First-principles data

Calculations on tetragonal InCuGeS4 (space group I-4, tetragonal) (biaxial ε_∥ = +2.4%, (001) plane) with PBE yield an electron effective mass of 0.19 mₑ.
Calculations on trigonal GaScYN3 (space group P3m1, trigonal) (uniaxial strain ∥ [11-20]: +2%, transverse dimensions constant) with HSE06 yield a computed electronic band gap of 1.8 eV.
Calculations on monoclinic LuYSi2O7 (space group C2/c, monoclinic) with r2SCAN yield a formation energy from the elements of -3.5 eV/atom.
With PET-MAD-S 1.6 (machine-learned potential), we obtain for trigonal ordered Ga0.5Al0.5P (space group P3m1, trigonal) a V/N of 20 Å³/atom.
Calculations on Os (space group P63/mmc) (+3% biaxial strain in the (11-20) plane) with PBE yield a near-Fermi-level density of states (DOS, window half-width ≈ 0.2 eV) of 0.668 states/eV per atom, a mean Fermi speed of 7.255 10⁵ m/s, a strain energy per atom of 65.02 meV atom⁻¹ and an average in-plane normal stress (+ tensile, − compressive) of 22.96 GPa.
With PBE, we obtain for rutile-type MnF2 (remark: not the ground state) a mass density of 3.740 g/cm^3, an average nearest-neighbor distance of 2.143 angstrom, a lattice parameter a of 4.962 angstrom, a c-axis lattice parameter of 3.352 angstrom and an average Mn-site bond length (6 nearest neighbors) of 2.156 angstrom. In experiments on it, the density is 3.891 g/cm³ (298 K) and a = 4.874, c = 3.31 Å (rutile, 295 K, neutron diffraction).
With r2SCAN, we obtain for monoclinic Ti2Hf (space group C2/m, monoclinic) (under uniaxial strain of +2.4% in the [001] direction) a near-Fermi-level density of states (DOS, window half-width ≈ 0.2 eV) of 0.934 states/eV per atom, a strain energy per atom of 4.400 meV atom⁻¹ and a σ_uniaxial (tensile > 0) of 3.112 GPa.
With PBEsol, we obtain for rhombohedral Li8GeO6 (space group R-3, rhombohedral) a wavenumber of the lowest-lying optical phonon at the Brillouin zone centre (negative if imaginary) of 204.6 1/cm.
Calculations on orthorhombic Ga4W (space group Immm, orthorhombic) with PBEsol (remark: doubtful: it includes the strain energy of another functional's geometry) yield a formation energy from the elements of 0.2 eV/atom.
Calculations on trigonal YLaO3 (space group P3m1, trigonal) (-1.5% (10-10) biaxial strain, out-of-plane dimension fixed) with PBEsol yield a computed smallest direct gap of 4.339 eV.
Calculations on L12 CuAu3 (biaxial ε_∥ = +1.5%, (001) plane) with PBE yield a wavenumber of the lowest-lying optical phonon at the Brillouin zone centre (negative if imaginary) of 71.26 1/cm.
Calculations on RuCoSi4 (space group P4/mmm) (at 16 GPa) with PBE yield a V/N of 13 Å³/atom.
With PBE, we obtain for cubic FeLi4F7 (space group F-43m, cubic) a formation energy from the elements of -2.7 eV/atom.
With optB88-vdW, we obtain for trigonal Zr2Si3C3Sn2 (space group P3m1, trigonal) (2 GPa) a computed electronic band gap of 0.0 eV.
With PBE0, we obtain for cubic NaI (space group Fm-3m, cubic) (biaxial ε_∥ = -1%, (111) plane) a computed smallest direct gap of 5.448 eV. When unstrained NaI (Fm-3m) is measured, the band gap is 5.9 eV (at an uncertain temperature).
Calculations on cubic MnS2 (space group Pa-3, cubic) with LDA (remark: doubtful: the average over energy may be far from the value at the Fermi level itself, and can even change the other way) yield a near-Fermi-level density of states (DOS, window half-width ≈ 0.4 eV) of 0.769 states/eV per atom.
Calculations on tetragonal LuOCl (space group P4/nmm, tetragonal) with PBEsol yield a mass density of 8.012 g/cm^3, an average nearest-neighbor distance of 2.451 angstrom, a lattice parameter a of 3.804 angstrom, a c-axis lattice parameter of 6.487 angstrom and an average Lu-site bond length (4 nearest neighbors) of 2.195 angstrom.
Calculations on hexagonal Al2CuAg (space group P-6m2, hexagonal) (biaxial ε_∥ = -1%, (0001) plane) with PBEsol (remark: without LO-TO splitting) yield a highest-frequency Γ mode without LO–TO splitting of 294 1/cm.
Calculations on monoclinic PbAg2GeS4 (space group C2/m, monoclinic) (constrained to the Na2PbGeS4 lattice) with PBE yield an average nearest-neighbor distance of 2.724 angstrom and an average Ag-site bond length (6 nearest neighbors) of 2.850 angstrom.
With PBE, we obtain for orthorhombic ZrSi2O6 (space group C222, orthorhombic) (under uniaxial strain of -2% in the [100] direction) a strain energy per atom of 2.209 meV atom⁻¹ and a σ_uniaxial (tensile > 0) of -1.891 GPa.
With PBE, we obtain for a two-dimensional structure of PbSb2Te4 a CBM depth below vacuum of 4.4 eV.
With PBEsol, we obtain for B3 MgS a formation energy from the elements of -1.4 eV/atom. As measured, MgS (Fm-3m) has a formation enthalpy of -347 kJ/mol (298 K).
With PBE, we obtain for FeNiB (space group Ima2) (at 8 GPa) a net spin moment of 0.7 Bohr magnetons per atom.
With r2SCAN, we obtain for pyrite FeS2 (space group Pa-3, cubic) a V/N of 13 Å³/atom. As measured, FeS2 (Pa-3) has a volume of 13.25 Å³/atom (diffraction).
With PBEsol, we obtain for hexagonal ZnS (space group P63mc, hexagonal) (biaxial ε_∥ = -0.8%, (11-20) plane) a lattice strain perpendicular to the (11-20) planes of 0.705 %.
With PET-OMAD-S (machine-learned potential), we obtain for a two-dimensional structure of SnI2 a formation energy from the elements of -0.7 eV/atom.
With MACE-MPA-0 (machine-learned potential), we obtain for cubic OsCdBa2O6 (space group Fm-3m, cubic) a formation energy from the elements of -2.0 eV/atom.
Calculations on half-Heusler FeTaSb (space group F-43m, cubic) (+1% (001) biaxial strain, out-of-plane dimension fixed) with PBEsol (remark: without LO-TO splitting) yield a highest-frequency Γ mode without LO–TO splitting of 269 1/cm.
With PBE, we obtain for cubic ZrBaO3 a Voigt-Reuss-Hill Poisson ratio ν_VRH of 0.243, a longitudinal sound velocity v_l (polycrystalline) of 6.704 km/s, a polycrystalline transverse sound velocity of 3.906 km/s and a Debye temperature Θ_D from the average sound velocity of 521.6 K. Experimentally, it has a Poisson's ratio of 0.31 and a Debye temperature of 544 K (from elastic constants, ultrasonic pulse echo).
With r2SCAN, we obtain for cubic Ho3YN4 (space group Pm-3m, cubic) a net spin moment of 1.5 Bohr magnetons per atom.
Calculations on Mo2Ag2Cu (space group I4mm) with r2SCAN yield a near-Fermi-level density of states (DOS, window half-width ≈ 0.2 eV) of 0.687 states/eV per atom.
Calculations on cubic FePt3 (space group Pm-3m, cubic) (constrained to the Ni3Fe lattice) with PBEsol yield a net spin moment of 0.8 Bohr magnetons per atom. As measured, unstrained FePt3 (disordered, Fm-3m) has a saturation moment per atom of 1 μB (disordered by plastic deformation, 24.9 at.% Fe).